TiTaIrNi5 in Pmm2 (-1% biaxial strain in the (010) plane) was studied in r²SCAN, where its atomic volume equals 12 Å³/atom.

Within vdW-DF2, CaYSe2 in R-3m (+4.5% biaxial strain in the (0001) plane) is found to have an atomic volume of 28 Å³/atom.

Within PET-OMat-S (machine-learned potential), Mn₄AgC₂As in P6̄m2 is found to have an atomic volume of 12 Å³/atom.

When unstrained WCo3 (P63/mmc) is measured, the volume is 11.69 Å³/atom (diffraction). Within r²SCAN, D019 WCo₃ in P6₃/mmc ((0001)-plane biaxial strain: -2.4%) (remark: doubtful) is found to have an atomic volume of 11 Å³/atom.

In the lab, unstrained TiAl2 (Cmmm) shows a volume of 16.09 Å³/atom (diffraction). Within EAM (force field), r-TiAl₂ ((100)-plane biaxial strain: -1.6%) is found to have an atomic volume of 16 Å³/atom.

Sc₄CSeS₂ in Cmmm was studied in r²SCAN, where its atomic volume equals 17 Å³/atom.

In experiments on CaTe (Fm-3m), the volume is 31.93 Å³/atom (diffraction). CaTe in R-3m was studied in rev-vdW-DF2, where its atomic volume equals 43 Å³/atom.

C₂H₇N₃S₂ in P1̄ was studied in r2SCAN+D3(BJ), where its atomic volume equals 10 Å³/atom.

Cu₂MoCl₆ in R3̄ ((0001)-plane biaxial strain: -1.5%) was studied in r2SCAN+D3(BJ), where its atomic volume equals 21 Å³/atom.

Ti₄MnAu₃ in P4/mmm was studied in GGA-PBEsol, where its atomic volume equals 15 Å³/atom.

C16H48Ge4In2P2 in P-1 was studied in r2SCAN+rVV10, where its atomic volume equals 10 Å³/atom.

Within GGA-PBEsol, ordered CdBe₂Se₁.₅Te₁.₅ in P3m1 ((0001)-plane biaxial strain: +0.8%) is found to have an atomic volume of 23 Å³/atom.

In the lab, CsGaSe3 (P21/c) shows a volume of 32.34 Å³/atom (diffraction). Within r²SCAN, CsGaSe₃ in Cc is found to have an atomic volume of 34 Å³/atom.

Within GGA-PBEsol, BaSrPdAg₃Ga₄ in I2₁2₁2₁ (+4.5% axial strain in the [001] direction) is found to have an atomic volume of 22 Å³/atom.

Within r2SCAN+SOC, LiLu₂NbO₆ in P2₁/c ((010)-plane biaxial strain: -1.6%) is found to have an atomic volume of 11 Å³/atom.

Within vdW-DF2, La3AgO6 in P2/m is found to have an atomic volume of 17 Å³/atom.

C46H44N6Se2 in P-1 was studied in rVV10, where its atomic volume equals 10 Å³/atom.

HfPdNi₂Si₄ in Pm (+1.2% axial strain in the [001] direction) was studied in GGA-PBEsol, where its atomic volume equals 14 Å³/atom.

Within GGA-PBEsol, Cu4Sn2BiSb in F222 is found to have an atomic volume of 20 Å³/atom.

RuCu3Al8 in C222 (+1.2% biaxial strain in the (010) plane) was studied in MACE-MPA-0 (machine-learned potential), where its atomic volume equals 15 Å³/atom.

Within GGA-PBEsol, AuPbBi in Fddd is found to have an atomic volume of 26 Å³/atom.

Ca₃PbSn₂O₉ in P3̄m1 was studied in MACE-MPA-0 (machine-learned potential), where its atomic volume equals 14 Å³/atom.

Within GGA-PBEsol, V4CoNi3Si4 in Pmm2 (at 6 GPa) is found to have an atomic volume of 13 Å³/atom.

Ti₅Al₂C₃ in R3̄m was studied in GGA-PBEsol, where its atomic volume equals 13 Å³/atom.